| Compound | Space group | Case | Method | Remark | Result | measured |
|---|---|---|---|---|---|---|
| Pd$_2$Al | #139 | lattice fixed to that of AlAu$_2$ | r²SCAN | - | frequency of the lowest Γ-point optical mode (negative values denote imaginary frequencies) 89.10 1/cm | - |
| Ir$_2$YMg$_2$ | #139 | - | optB88-vdW | - | cell volume per atom 20 Å^3/atom | - |
| ZnRb$_2$GeSe$_4$ | #121 | -1% (100) biaxial strain | r²SCAN+rVV10 | - | strain energy 1.242 meV/atom; average in-plane stress (tensile positive) -0.731 GPa | - |
| TiTa$_2$N$_3$ | #38 | - | optB86b-vdW | - | formation enthalpy -1.4 eV per atom | - |
| Rh$_2$BaGeAs | #107 | +3% (001) biaxial strain, out-of-plane dimension fixed | MACE-MPA-0 (machine-learned potential) | - | frequency of the lowest Γ-point optical mode (negative values denote imaginary frequencies) 52.96 1/cm | - |
| Nb | #70 | 9 GPa | HSE | without LO-TO splitting | ω$_{max}$(Γ) 249 1/cm | - |
| ordered In$_{0.5}$Al$_{0.5}$N | #166 | 6 GPa | GGA-PBEsol | without LO-TO splitting | ω$_{max}$(Γ) 631 1/cm | - |
| ordered In$_{0.25}$Al$_{0.75}$P$_{0.75}$As$_{0.25}$ | #156 | lattice fixed to that of InAl$_3$P$_3$Sb | PET-OMat-S (machine-learned potential) | without LO-TO splitting | ω$_{max}$(Γ) 411 1/cm | - |
| YGeNO$_2$ | #74 | - | TASK | - | harmonic average of the effective mass of holes over crystal directions 0.818 m₀ | - |
| ordered CdGeP$_{1.5}$As$_{0.5}$ | #5 | - | HISS | - | harmonic average of the effective mass of holes over crystal directions 0.213 m₀; G$_{VRH}$ 42.36 GPa; Young's modulus (Voigt–Reuss–Hill average) 107.6 GPa; ν (Hill average) 0.270; longitudinal sound speed in the polycrystalline material 5.234 km s⁻¹; transverse sound velocity v$_t$ of the polycrystalline aggregate 2.937 km s⁻¹ | - |
| tetragonal SiS$_2$ | - | +0.8% (001) biaxial strain | PBE0-1/3 | - | cell volume per atom 22 Å^3/atom | unstrained SiS2 (I-42d): volume = 21.34 Å³/atom (diffraction) |
| ordered PtSi$_{0.5}$Ge$_{1.5}$ | #6 | - | vdW-DF3-opt2 | - | density of states N(E) averaged over approximately E$_F$ ± 0.4 eV 0.376 states/eV per atom; mixing energy relative to PtGe$_2$ and PtSi$_2$ in the Pnnm structure 0.565 meV/atom | - |
| MnPtCaSi$_2$ | #119 | - | MACE-MPA-0 (machine-learned potential) | - | frequency of the lowest Γ-point optical mode (negative values denote imaginary frequencies) 114.2 1/cm | - |
| PtSiP2 | P-4m2 | on the lattice of NiSiP2 | HISS | - | density of states N(E) averaged over approximately E$_F$ ± 0.2 eV 0.198 states/eV per atom; Fermi velocity averaged over the Fermi surface 7.778 10⁵ m/s | - |
| AgCrSe$_4$ | #10 | - | GGA-PBEsol | - | longitudinal sound speed in the polycrystalline material 3.507 km s⁻¹; transverse sound velocity v$_t$ of the polycrystalline aggregate 2.008 km s⁻¹; Debye temperature from elastic constants 240.4 K | - |
| ordered Ta$_{0.75}$Nb$_{0.25}$Al | #6 | - | HSE12+SOC | - | density of states N(E) averaged over approximately E$_F$ ± 0.2 eV 0.302 states/eV per atom | - |
| AsTe$_2$ | #12 | sheared by +3% between the [001] and [010] axes | r²SCAN | - | frequency of the lowest Γ-point optical mode (negative values denote imaginary frequencies) 37.85 1/cm | - |
| Ca4SnPbTe6 | C2/m | - | r²SCAN | doubtful | average electron effective mass 0.15 m₀ | - |
| ordered Cs$_{0.5}$Rb$_{0.5}$Na$_{0.25}$Li$_{0.75}$S | #42 | - | r²SCAN+D3(BJ)-ATM | - | calculated lowest direct band-gap energy E$_{dir}$ 3.326 eV | - |
| Hf$_2$As$_2$Se | #164 | - | GGA-PBEsol | - | density of states N(E) averaged over approximately E$_F$ ± 0.2 eV 0.228 states/eV per atom | - |
| RuBa$_2$BO$_6$ | #225 | - | DFT-LDA | not the ground state | calculated E$_{gap}$ 0.0 eV | - |
| ordered PtS$_{0.6}$SeTe$_{0.4}$ | #156 | 4 GPa | HSE06+D3(BJ) | - | cell volume per atom 18 Å^3/atom | - |
| ScAgI$_4$ | #82 | 3 GPa | WC | - | cell volume per atom 33 Å^3/atom | - |
| Sc$_2$CdSiN$_4$ | #121 | 10 GPa | GGA-PBEsol | - | cell volume per atom 12 Å^3/atom | - |
| Sc6Ir3RuTl2 | I4mm | - | vdW-DF | - | calculated E$_{gap}$ 0.0 eV | - |
| GaSc$_5$N$_6$ | #10 | - | rMS-RPBEl | doubtful: it includes the strain energy of another functional's geometry | formation enthalpy -1.5 eV per atom | - |
| Hf$_5$C | #166 | - | rVV10 | - | cell volume per atom 20 Å^3/atom | - |
| MgZn4S3Se2 | R3m | - | DD-r²SCANH | - | calculated lowest direct band-gap energy E$_{dir}$ 3.184 eV | - |
| BaSbO$_3$ | #148 | -2.25% (11$\bar{2}$0) biaxial strain, out-of-plane dimension fixed | SevenNet-0 (machine-learned potential) | - | frequency of the lowest Γ-point optical mode (negative values denote imaginary frequencies) 47.29 1/cm | - |
| CrZnO$_4$ | #13 | - | GGA-PBEsol | - | harmonic average of the effective mass of holes over crystal directions 0.988 m₀ | - |
| IrBaGe$_2$ | #166 | - | HSE | - | frequency of the lowest Γ-point optical mode (negative values denote imaginary frequencies) -58.08 1/cm | - |
| TaSi$_2$C$_3$ | #156 | +2% axial strain in the [0001] direction | HSE | - | cell volume per atom 12 Å^3/atom | - |